Computed values

We ran Meep, on r2SCAN on MnRhGe4 (I4/mcm, no. 140) and found that its contrast of the reticle's dense line/space pattern is 91.1 % and its mask-induced best-focus difference between two pitches is 11.1 nm.
We ran Boltzmann equation in the hybrid HSE06 on Mg(BF4)F (C2/c, no. 15) and found that its mean frequency-normalised phonon linewidth at 300 K from HSE06 Boltzmann transport is 14.55 %.
We ran DFT (r2SCAN) on the (101) surface of CaCoN (P42/mmc) and found that its surface energy γ is 1.37 J/m².
When BaCdAsF (P4/nmm, no. 129) is calculated with r2SCAN+rVV10, the formation enthalpy is -2.12 eV/atom.
We ran anisotropic Eliashberg theory in r2SCAN on Zr8C3N4 (R-3m) and found that its Tc (anisotropic Eliashberg, r2SCAN) is 0.0 K.
When PbSb2Te4 (R-3m) (temperature: 600, bands: hse06, carriers: electrons, doping: 19) is calculated with perturbation theory (r2SCAN), the AMSET input high-frequency relative permittivity is 31.2.
When SiTe (P-3m1) is calculated with r2SCAN+rVV10, the calculated density is 5.01 g/cm^3, the E_compound − E_competing phases is 133 meV per atom, the atomisation energy per atom is 3.61 eV/atom and the DOS at EF is 0.07 per eV per atom.
When MnPt7Ge2 (I4/mmm, no. 139) is calculated with DFT (r2SCAN), the calculated density is 16.29 g/cm^3, the E_compound − E_competing phases is 3 meV per atom, the atomisation energy per atom is 5.53 eV/atom and the DOS at EF is 0.41 per eV per atom.
We ran r2SCAN+rVV10 on the (212) surface plane of TiZnAl2 (P4/mmm, no. 123) and found that its surface energy γ is 2.00 J/m².
We ran Boltzmann equation in the hybrid HSE06 on Mg3NiO4 (Pm-3m, no. 221) (remark: without scattering by spins) and found that its ratio of largest to smallest principal lattice thermal conductivity at 300 K from the phonon Boltzmann equation at the HSE06 level is 1.00.
When La3AsS6 (Cmc2_1, no. 36) is calculated with a photodiode's simulation (drift-diffusion, with HSE06's gap and AMSET on r2SCAN's bands), the photodiode f_3dB is 0.41 GHz, the bandwidth × quantum efficiency is 0.41 GHz, the photocurrent density at saturation is 28.7 A/cm² and the QE (λ = 355 nm) is 100 %.
We ran r2SCAN+rVV10 on the (010) surface plane of Fe5Sn (Cmmm, no. 65) and found that its surface energy γ is 1.83 J/m².
When HgCd2S3 (Cc, no. 9) is calculated with DFT (r2SCAN), the electron-phonon coupling strength calculated with r2SCAN at a hole concentration of 0.1 per atom is 0.19, the ω_log (r2SCAN, 0.1 holes/atom) is 7.6 meV, the r2SCAN-based critical temperature for superconductivity in anisotropic theory under p-type doping of 0.1 holes per atom is 0.0 K and the r2SCAN superconducting transition temperature at a doping of 0.1 holes per atom is 0.0 K.
We ran DFT (r2SCAN) on HfZrN2 (P4/mmm, no. 123) and found that its V/N is 11.8 Å^3/atom.
We ran DFT (r2SCAN) on Ga3AlN4 (Cm, no. 8) and found that its lattice contribution to the thermal conductivity along a at 300 K (Boltzmann transport, r2SCAN functional) is 124.44 W/(m·K), its phonon thermal conductivity along b at 300 K from r²SCAN Boltzmann transport calculations is 158.42 W/(m·K), its lattice thermal conductivity along the c axis at 300 K (BTE, r2SCAN) is 139.42 W/(m·K), its mean free path above which phonons carry half of the heat at 300 K (Boltzmann transport, r²SCAN) is 653.5 nm, its isotope-pure κph at T = 300 K, averaged over directions (BTE, r2SCAN) is 150.43 W/(m·K) and its four-phonon scattering fraction for heat-carrying modes at 300 K from the Boltzmann transport equation with r2SCAN is 2.9 %.
When the (0001) surface of TiNbAlC (P-3m1) is calculated with DFT (r2SCAN), the surface energy γ is 2.32 J/m².
We ran hybrid DFT (HSE06) on SrGa2Te4 (Cccm) and found that its lattice contribution to the thermal conductivity at 300 K, maximum over all directions (Boltzmann transport, HSE06) is 2.12 W/(m·K).
When orthorhombic Ti3Sn is calculated with r2SCAN+rVV10, for the best-conducting or the mean polarisation (remark: above a zero of ε1 at 0.14 eV that is too damped to count), the lowest plasmon energy for the most conductive or the average polarisation is 16.93 eV.
We ran r2SCAN+U on the (10-11) surface of Ba3Fe2WO9 (P63mc) (remark: may be polar) and found that its surface energy γ is 1.03 J/m².
When h-lithium borohydride is calculated with hybrid DFT (HSE06), the computed band gap Eg is 8.13 eV.
When rock-salt yttrium bismuthide is calculated with DFT (r2SCAN), the V/N is 31.6 Å^3/atom.
We ran r2SCAN+rVV10 on AgHg2AlS4 (I-42m, no. 121) and found that its net spin moment is 0.00 μB per atom.
We ran DFT (r2SCAN) on the (0001) surface plane of Sc6MoO12 (R-3, no. 148) and found that its surface energy γ is 0.83 J/m².
When Cs2Te3 (Cmc2_1, no. 36) is calculated with at 0 K, r2SCAN+rVV10, the maximum rij^S is 59.86 pm/V, the maximum n³r (clamped) is 1648.5 pm/V and the n³r^S/ε in the optimum orientation (ε ∥ applied field) is 135.14 pm/V.
We ran r2SCAN+rVV10 on the (12-32) surface of LaWN3 (R3c) and found that its surface energy γ is 1.81 J/m².
When the (130) surface plane of Zr2Fe2Ni5 (C2/m, no. 12) is calculated with DFT (r2SCAN), the electron work function is 4.07 eV.
When Ta5W5Mo2 (C2/m, no. 12) is calculated with DFT (r2SCAN), the V/N is 16.6 Å^3/atom.
We ran r2SCAN+rVV10 on In2SbTe (P4/mmm, no. 123) and found that its V/N is 28.5 Å^3/atom.
When rhombohedral bismuth(III) selenide (R-3m, no. 166) is calculated with rev-vdW-DF2, the net spin moment is 0.00 μB per atom.
We ran hybrid DFT (HSE06) on I-copper tungsten selenide and found that its computed band gap Eg is 1.96 eV.
When CaIrSn (P4/nmm, no. 129) is calculated with r2SCAN+rVV10, the net spin moment is 0.00 μB per atom.
When anticotunnite magnesium silicide is calculated with DFT (r2SCAN), the V/N is 19.4 Å^3/atom. Measurements on Mg2Si (Fm-3m) find a volume of 21.22 Å³/atom (diffraction).